## tetragonal GeLi2Te4Zn [I-42m, tetragonal]
MACE-MPA-0 (machine-learned potential) results
K_0: 27 GPa

## tetragonal Sc-In-Al compound ScIn2Al [P4/mmm, tetragonal], same cell size and shape as YIn2Al
vdW-DF2 results
calculated E_g: 0.0 eV

## CdSnSeO6 [P312]
SevenNet-l3i5 (machine-learned potential) results
cell volume per atom: 13 Å3/atom

## orthorhombic Cu2S3Si [Cmc21, orthorhombic], (001) in-plane biaxial strain of -1%
HSE results
calculated E_g: 2.4 eV
measured: unstrained Cu2S3Si (Cc): band gap = 2.56 eV (powder)

## trigonal Fe3As2 (iron arsenide) [P-3m1, trigonal], same cell size and shape as Ru3As2
LDA results
magnetization M: 0.2 μ_B/atom

## rhombohedral Mg4SeTe3 [R3m, rhombohedral], (0001) in-plane biaxial strain of -2.4%
evGW0@r2SCAN results
calculated E_g: 3.6 eV

## TiW3B4 [Pmm2]
GGA-PBEsol results
electrical resistivity at 300 K: 16 μΩ·cm

## CaZn2P2 [P-3m1]
HSE results
calculated E_g: 1.6 eV